Crystal  Symmetry  Case  Method  Remark  Result  measured
GaB3N4  Pm  on the lattice of ScB3N4  hybrid DFT (HSE06)  -  lowest optical phonon at the zone centre (negative if imaginary) 204.4 cm⁻¹  -
LaTi₂TaO₈  I4̄m2, #119  -  DD-r2SCANH  -  theoretical smallest direct gap 4.861 eV  -
Mg₂NbZn₃  P4/mmm, #123  -  DFT (PBEsol)  -  lowest optical phonon at the zone centre (negative if imaginary) 84.86 cm⁻¹  -
Ca2CoO3  Immm  -  BEEF-vdW  -  theoretical band gap 0.0 eV  -
SrCO3  R3m  -2.25% biaxial strain in the (11-20) plane, other dimensions held  MS0  -  energy relative to the unstrained cell 6.976 meV/atom; mean in-plane stress, positive in tension -3.393 GPa  -
Ag6TaNbS8  P-4m2  -  r2SCAN-L  -  mean electron effective mass 1.58 m_e  -
MnNi₃Ga₂  P3̄m1, #164  (0001)-plane biaxial strain: +1.5%  LDA (VWN)  -  theoretical band gap 0.0 eV  -
antiperovskite Ca₃SnO  Pm3̄m, #221  -4.5% uniaxial strain parallel to [111]  r2SCAN+SOC  -  energy relative to the unstrained cell 18.81 meV/atom; uniaxial stress, positive in tension -6.184 GPa  -
CsAlSi  P6̄m2, #187  -  WC  -  formation energy 0.0 eV/atom  -
Sn₂Pb₃S₂Te₃  Cm, #8  -  DFT (r2SCAN)  -  lowest optical phonon at the zone centre (negative if imaginary) 18.72 cm⁻¹  -
Cu  R3̄m, #166  -  DFT (r2SCAN)  -  bulk modulus 162 GPa  Cu (Fm-3m): bulk modulus 137.8 GPa
LaCuSnS₃  P2₁/m, #11  -  DFT (PBEsol)  -  hole mass (harmonic mean over directions) 0.776 m_e; shear modulus (Hill average) 16.03 GPa; Young's modulus (Hill average) 41.90 GPa; Poisson's ratio (Hill average) 0.307; longitudinal speed of sound in a polycrystal 3.368 km/s  -
LiCo₂GaO₄  I4̄2m, #121  -  WC  -  largest spin moment on one atom 2.369 μB  -
OsGa  Pm-3m  on the lattice of FeGa  WC  -  density of states within about 0.2 eV of the Fermi level 0.566 states/eV per atom; mean Fermi velocity 7.637 10⁵ m/s  -
SrPt₂ZnAl  I4̄m2, #119  -  MACE-MPA-0 (machine-learned potential)  -  lowest optical phonon at the zone centre (negative if imaginary) 77.34 cm⁻¹  -
Ti2ZrC  C2/m  -  hybrid DFT (HSE06)  -  bulk modulus 126 GPa  -
PbCd₃Se₂Te₂  Cm, #8  -  HISS  -  theoretical band gap 1.8 eV  -
LuMn2O6  P-31m  -  optB88-vdW  -  volume 11 Å³/atom  -
Bi₄O₇  P1̄, #2  -  hybrid DFT (HSE06)  -  theoretical band gap 2.4 eV  band gap 1.89 eV (optical gap quoted from earlier work)
RbPtO₆I  P312, #149  (112̄0)-plane biaxial strain: -1.6%  vdW-DF  -  energy relative to the unstrained cell 2.123 meV/atom; mean in-plane stress, positive in tension -1.203 GPa  -
In2AlPAs2  Cm  -  DFT (PBEsol)  -  formation energy -0.3 eV/atom  -
Li₄SO₃H₄  Pm, #6  -  DFT (PBEsol)  -  formation energy -1.4 eV/atom  -
LiBiCl6  P312  -  hybrid DFT (HSE06)  doubtful  hole mass (harmonic mean over directions) 2.303 m_e  -
Mg₂BrI₃  Pm, #6  -  r2SCAN+D3(BJ)  -  volume 33 Å³/atom  -